First-principles data

Compound & Symmetry & lab value & Method & Volume [Å³/atom] \\
\hline
Ti$_2$Nb$_2$CN$_3$ & P4mm, No. 99 & - & HSEsol & 9.9 \\
NbPd$_3$ & Fmmm, No. 69 & NbPd3 (I4/mmm): volume = 14.90 Å³/atom (diffraction) & GGA-PBEsol & 15.0 \\